{"formula": "HfTi2GeO8", "sg": "Cm", "xc": "rSCAN", "remark": "doubtful: it includes the strain energy of another functional's geometry", "heat of formation [eV atom⁻¹]": -3.08}
{"formula": "ZrMoN2", "sg": "P-6m2", "xc": "PET-MAD-S 1.6 (machine-learned potential)", "heat of formation [eV atom⁻¹]": -1.07}
{"formula": "Ti2PdNiSi4", "sg": "Pm", "xc": "r²SCAN", "heat of formation [eV atom⁻¹]": -0.43}
{"formula": "BaTa2V2O11", "sg": "R-3m", "xc": "PBE+U", "heat of formation [eV atom⁻¹]": -3.04}
{"formula": "In4P3As", "sg": "R-3m", "xc": "GGA-PBE", "remark": "doubtful: it includes the strain energy of another functional's geometry", "heat of formation [eV atom⁻¹]": 0.00}
{"formula": "Si2N2O", "sg": "Imm2", "xc": "MACE-MPA-0 (machine-learned potential)", "heat of formation [eV atom⁻¹]": -1.71, "experiment": "Si2N2O (Cmc21): formation enthalpy -888 kJ/mol (powder, 298.15 K, Knudsen-cell mass spectrometry)"}
{"formula": "WMo", "sg": "R-3m", "xc": "LDA", "heat of formation [eV atom⁻¹]": 0.41}
{"formula": "InGaAlP3", "sg": "Cm", "xc": "LDA", "remark": "doubtful: it includes the strain energy of another functional's geometry", "heat of formation [eV atom⁻¹]": -0.38}
{"formula": "CaFeOs2C4", "sg": "Cmcm", "xc": "GGA-PBE", "heat of formation [eV atom⁻¹]": 0.78}
{"formula": "WVS4", "sg": "P-6m2", "xc": "r²SCAN+rVV10", "heat of formation [eV atom⁻¹]": -1.04}
{"formula": "FePtNi6", "sg": "P4/mmm", "xc": "optB88-vdW", "remark": "doubtful: it includes the strain energy of another functional's geometry", "heat of formation [eV atom⁻¹]": -0.06}
{"formula": "Mg3Zn4O7", "sg": "R3m", "case": "R3m ordering, 14% unlike pairs", "xc": "PBE+D3", "heat of formation [eV atom⁻¹]": -2.01}
{"formula": "HfZr3S8", "sg": "C222", "xc": "MACE-MPA-0 (machine-learned potential)", "heat of formation [eV atom⁻¹]": -1.43}
{"formula": "KLaTi2O6", "sg": "P4/mmm", "xc": "GGA-PBEsol", "heat of formation [eV atom⁻¹]": -3.19}
{"formula": "K2AuMnCl6", "sg": "P-3m1", "xc": "MACE-MPA-0 (machine-learned potential)", "heat of formation [eV atom⁻¹]": -1.28}
{"formula": "ScIn2YN4", "sg": "C2/m", "xc": "GGA-PBE", "remark": "doubtful: it includes the strain energy of another functional's geometry", "heat of formation [eV atom⁻¹]": -0.72}
{"formula": "Zr3AlC2 MAX phase", "xc": "RPBE", "remark": "doubtful: it includes the strain energy of another functional's geometry", "heat of formation [eV atom⁻¹]": -0.79}
{"formula": "GaAlN2", "sg": "R3m", "xc": "MACE-MPA-0 (machine-learned potential)", "heat of formation [eV atom⁻¹]": -0.99}
{"formula": "Pd3Ni3GeSi2", "sg": "P-6", "xc": "WC", "remark": "doubtful: it includes the strain energy of another functional's geometry", "heat of formation [eV atom⁻¹]": -0.59}
{"formula": "Rb3BiSbCl9", "sg": "P3m1", "xc": "GGA-PBE", "heat of formation [eV atom⁻¹]": -1.45}
{"formula": "Ba2Si3", "sg": "Imm2", "xc": "GGA-PBE", "heat of formation [eV atom⁻¹]": -0.26}
{"formula": "MnCo2NiB4", "sg": "Pm", "xc": "r²SCAN", "remark": "doubtful: it includes the strain energy of another functional's geometry", "heat of formation [eV atom⁻¹]": -0.30}
{"formula": "HfPtSi", "sg": "F-43m", "xc": "rVV10", "heat of formation [eV atom⁻¹]": -0.90}
{"formula": "Si4C3Ge", "sg": "P3m1", "xc": "MACE-MPA-0 (machine-learned potential)", "remark": "doubtful: it includes the strain energy of another functional's geometry", "heat of formation [eV atom⁻¹]": 0.02}